Simulation summary

Crystal; Symmetry; System; Theory; Remark; Result; lab value
Nd₂Ru₂Al₂B; I4/mmm; -; r2SCAN meta-GGA; 4f moments left out; net spin moment 0.1 μB/atom; -
cubic spinel Li₂ZnTi₃O₈; -; -; DFT (PBEsol); -; "calculated density 3.98 g/cm^3; energy relative to competing phases 42 meV atom⁻¹"; density = 3.97 g/cm³ (ordered spinel, X-ray density)
W₃MoS₈; P-6m2; -; HSE06 with spin-orbit coupling; -; "ΔE_g (smallest vertical gap minus band gap, HSE06 with SOC) 0.37 eV; E_g(HSE06) − E_g(HSE06+SOC) 0.03 eV"; -
LiCaY₃GeS₄; Cm; -; HSEsol; -; average volume per atom 22 Å^3/atom; -
SbTe; Pm; -; r2SCAN+rVV10; -; "calculated density 6.50 g/cm^3; energy relative to competing phases 31 meV atom⁻¹; atomization energy per atom 2.73 eV atom⁻¹; DOS(E_F) 0.43 per eV per atom"; -
TiIr₄Zn₃; Im-3m; -; r2SCAN meta-GGA; -; "rigidity modulus 101 GPa; E 267 GPa"; -
GeV₂O₄; Fd-3m; -; r2SCAN meta-GGA; -; "calculated density 5.35 g/cm^3; energy relative to competing phases 155 meV atom⁻¹; atomization energy per atom 5.65 eV atom⁻¹"; -
Hg3ZnS4; Cmcm; -; r2SCAN meta-GGA; -; "calculated density 6.50 g/cm^3; energy relative to competing phases 66 meV atom⁻¹; atomization energy per atom 2.19 eV atom⁻¹"; -
PbLa6HfO12; R-3; -; r2SCAN+rVV10; -; "rigidity modulus 40 GPa; E 108 GPa"; -
Sr₂ScSbO₆; P2₁/c; -; r2SCAN meta-GGA; -; bulk modulus K 159 GPa; -
Mn₂Al₃; I4/mmm; -; r2SCAN meta-GGA; -; "largest local moment 3.07 μB; magnetic polarization J 0.00 T; absolute value of the spin polarization at E_F 0.00 %; E(lowest non-FM order) − E(FM) -28 meV per magnetic atom"; -
Ba₂Al₉; Cmcm; -; revTPSS; -; net spin moment 0.0 μB/atom; -
Heusler Ir₂MnAl; -; -; r2SCAN meta-GGA; -; average volume per atom 14 Å^3/atom; -
Er2Sn2SiTe; Cmcm; -; r2SCAN meta-GGA; 4f levels left out; calculated E_g 0.0 eV; -
double perovskite Ba₂DySbO₆; -; -; HSE06 hybrid DFT; 4f levels left out; calculated E_g 5.6 eV; band gap = 4.52 eV (UV-Vis reflectance)
chromium(III) borate; R-3c; -; r2SCAN meta-GGA; -; "calculated density 4.26 g/cm^3; energy relative to competing phases -35 meV atom⁻¹; atomization energy per atom 6.16 eV atom⁻¹"; -
LiSrLa₃ZnSb₂O₁₂(2 0 1); P2₁; -; r2SCAN meta-GGA; -; γ_surf 1.1 J m⁻²; -
CuBe₂AlO₄(10-13); P-3m1; -; r2SCAN+U; -; γ_surf 1.6 J m⁻²; -
Mg₄AsTe₂I; I-42m; -; r2SCAN+rVV10; -; heat of formation -0.9 eV atom⁻¹; -
Ho₃Er₂Se₆; C2/m; -; r2SCAN+rVV10; -; "calculated density 8.05 g/cm^3; energy relative to competing phases 0 meV atom⁻¹; DOS(E_F) 0.35 per eV per atom"; -
Sr₂₁Sm₂O₂₄; P2/m; -; r2SCAN meta-GGA; -; bulk modulus K 93 GPa; -
BaBON(11-20); R-3c; -; DD-RSH-CAM, as a correction to r2SCAN; the crystal distorts in a learned potential; "DD-RSH-CAM ionization potential 2.91 eV; electron affinity (EA) from the DD-RSH-CAM hybrid functional -2.28 eV"; -
Li₆LaSb₂As; R3m; start: r²SCAN; G0W0 from r2SCAN; -; "minimum direct gap from r²SCAN-based G₀W₀ 1.57 eV; E_g,dir − E_g (G0W0 on r2SCAN) 0.69 eV"; -
MnFeVSb₂(PO₄)₆; P1; -; r2SCAN+U; -; "calculated E_g^dir 1.10 eV; calculated band gap in the presence of spin-orbit coupling 1.06 eV"; -